| formula | symmetry | case | functional | result | experiment |
|---|---|---|---|---|---|
| Ni | Fm-3m | - | DFT (PBEsol) | density of states within about 0.4 eV of the Fermi level 1.521 states/eV per atom; spin polarisation near the Fermi level -65.21 %; largest spin moment on one atom 0.616 μB | ordered moment = 0.62 μB (for Ni, neutron scattering) |
| CdPtRh2O6 | Cmmm, #65 | neutral antisite platinum on the rhodium sublattice (Pt_Rh), 30-atom cell | DFT (PBEsol) | density of states within about 0.4 eV of the Fermi level 0.553 states/eV per atom | - |
| VTa2NbC4 | I-4m2, #119 | neutral carbon vacancy defect (Va_C) (next to 1 Nb, 3 Ta and 2 V), 32-atom cell | hybrid DFT (HSE06) | density of states within about 0.4 eV of the Fermi level 0.334 states/eV per atom | - |
| Mg5Sc6Al | Cmmm, #65 | neutral scandium vacancy defect (Vac_Sc) (next to 1 Al, 7 Mg and 6 Sc), 36-atom cell | r2SCAN+rVV10 | density of states within about 0.4 eV of the Fermi level 0.919 states/eV per atom | - |
| IrRhZnAl | F-43m, #216 | substitutional platinum on the rhodium site (Pt_Rh), 1 in 8 | optPBE-vdW | density of states within about 0.4 eV of the Fermi level 0.284 states/eV per atom | - |
| Mo3Ni | Pm-3n | - | OFR2 | density of states within about 0.4 eV of the Fermi level 1.097 states/eV per atom | - |
| Sc5SnSe4 | I4/m, #87 | - | OFR2 | density of states within about 0.4 eV of the Fermi level 0.540 states/eV per atom | - |
| magnetite (ferrosoferric oxide) | - | substitutional phosphorus on the oxygen site (P_O), 3.12% P | DFT (PBEsol) | density of states within about 0.4 eV of the Fermi level 0.806 states/eV per atom; spin polarisation near the Fermi level -64.51 %; net spin moment of the cell 72.97 μB; largest spin moment on one atom 3.704 μB | - |